First-principles data

## rhombohedral In5PAs2Sb2 (space group R3m)
PBE results
volume: 31.7 Å³ per atom

## MgZnO2 (space group R-3m), -0.75% biaxial strain in the (0001) plane
PBEsol results
volume: 9.6 Å³ per atom

## Cd5SSe4 (space group R3m), +3% biaxial strain in the (001) plane
Stillinger-Weber (force field) results
volume: 28.3 Å³ per atom

## rhombohedral In2PSb (space group R3m), under uniaxial strain of +0.75% in the [0001] direction
r2SCAN results
volume: 30.5 Å³ per atom

## Bi2TeSe (space group P3m1)
PET-OMat-S+D3(BJ) (machine-learned potential) results
volume: 31.5 Å³ per atom

## parkerite-type Pd3Bi2Se2, biaxially strained by +2% in the (100) plane
PET-OMat-S (machine-learned potential) results
volume: 22.9 Å³ per atom

## orthorhombic Pb3HfSn2O9 (space group Cmmm)
LDA results
volume: 13.3 Å³ per atom

## orthorhombic Ti3Fe4Al4 (space group Immm)
PBE results
volume: 14.1 Å³ per atom

## cubic diamond (C), biaxially strained by +2.4% in the (001) plane
PET-MAD-S 1.6 (machine-learned potential) results
volume: 5.9 Å³ per atom
measured: unstrained C (Fd-3m): volume 5.67 Å³/atom (313 K, diffraction)

## orthorhombic Si4CGe3 (space group Amm2), under uniaxial strain of -1% in the [010] direction
MACE-MPA-0 (machine-learned potential) results
volume: 18.5 Å³ per atom

## rhombohedral Ba3IrMn2O9 (space group R-3m)
PBE+U results
volume: 14.2 Å³ per atom

## Sr2TiSnO6 (space group P4/mmm), +1% uniaxial strain along [100]
MACE-MPA-0 (machine-learned potential) results
volume: 13.1 Å³ per atom

## monoclinic In4S3Se3 (space group P2/m), biaxially strained by -3% in the (001) plane
PBE+D3(BJ) results
volume: 23.2 Å³ per atom

## cubic NbC (space group F-43m)
PBE results
volume: 14.2 Å³ per atom
measured: NbC (Fm-3m): volume 11.16 Å³/atom (diffraction)

## monoclinic AlTaO4 (space group P2/c)
SevenNet-0 (machine-learned potential) results
volume: 10.3 Å³ per atom
measured: AlTaO4 (C2/m): volume 11.73 Å³/atom (diffraction)

## In2Al2PAs3 (space group R3m)
GFN1-xTB (tight binding) results
volume: 23.9 Å³ per atom